Ta4AlC3 MAX phase by r²SCAN → elastic stiffness c33 444 GPa, elastic stiffness c44 144 GPa, elastic stiffness c66 175 GPa
Th3Si2 (space group P4/mbm, tetragonal) by revTPSS → atomic volume 25 A^3/atom [measured: volume 25.50 Å³/atom (diffraction)]
rock-salt BaS (space group Fm-3m), on the r2SCAN+rVV10 structure by G0W0@r²SCAN → calculated smallest valence-to-conduction band separation at the same k-point 4.01 eV [measured: smallest direct gap 3.94 eV (NaCl type, single crystal, 2 K, direct gap at X point)]
1T-TiTe2 (space group P-3m1) by LAK → formation enthalpy -0.7 eV per atom [measured: formation enthalpy -50.9 kcal/mol]
K4Ge(P2S6)2 (space group C2/c, monoclinic), on the r2SCAN+rVV10 structure by G0W0@r²SCAN, plus r²SCAN's shift by spin-orbit coupling → calculated bandgap 4.0 eV [measured: K4Ge(P2S6)2 (monoclinic): band gap 3.0 eV (single crystal)]
orthorhombic perovskite NaOsO3 by r²SCAN → elastic stiffness c66 80.1 GPa
Mn5Si3-type Zr5Si3 (space group P63/mcm, hexagonal) by r²SCANh → atomic volume 19 A^3/atom [measured: volume 18.71 Å³/atom (diffraction)]
GaAs by PET-OMat (a learned potential that was trained on PBE), at its own relaxed structure and not DFT's → atomic volume 24 A^3/atom [measured: volume 22.59 Å³/atom (diffraction)]
Cd3As2 (space group I41/acd, tetragonal) by PET-MAD (a learned potential that was trained on r²SCAN), at its own relaxed structure and not DFT's → atomic volume 26 A^3/atom [measured: volume 25.36 Å³/atom (100 K, diffraction)]
alpha-Fe2O3 by LDA (remark: in its own antiferromagnetic order) → net magnetic moment μ 0.0 μ_B/atom [measured: saturation moment per atom 0.002 μB (α (hematite), in a saturating field, along perpendicular to [111], weak ferromagnetic moment of canted antiferromagnet)]
CuV2S4 (space group Fd-3m) by r²SCAN+rVV10 → spin magnetic moment μ_S on the copper atom 0.12 μB, spin magnetic moment μ_S on the vanadium atom 1.46 μB
BaFeF4 (space group Cmc21, orthorhombic) by RPBE (remark: of the electrons alone, at long wavelengths) → refractive index (RI) 1.61, birefringence magnitude 0.0756
layered perovskite Sr2RuO4 (space group I4/mmm, tetragonal) by revPBE+D3 → isotropic shear modulus 63.8 GPa, isotropic Young's modulus 166 GPa, isotropic Poisson's ratio 0.301, elastic stiffness c11 237 GPa, elastic stiffness c12 137 GPa, elastic stiffness c13 68.5 GPa [measured: shear modulus 66.8 GPa (a Voigt average, at room temperature, from the elastic constants, on a single crystal), C11 232 GPa (single crystal, 300 K, resonant ultrasound spectroscopy), C12 128 GPa (single crystal, 4 K, pulse-echo ultrasound), C13 85 GPa (tetragonal layered perovskite, single crystal, 4 K, resonant ultrasound spectroscopy)]
SrGe2 (space group P-3m1) by PBE → formation enthalpy -0.5 eV per atom
TaCl3 (space group C2/m, monoclinic) by BLYP (remark: it relaxed far from the starting structure) → net magnetic moment μ 0.0 μ_B/atom
Ba4Au3Ge20 (space group Pm-3n) by revPBE+D3 → formation enthalpy -0.3 eV per atom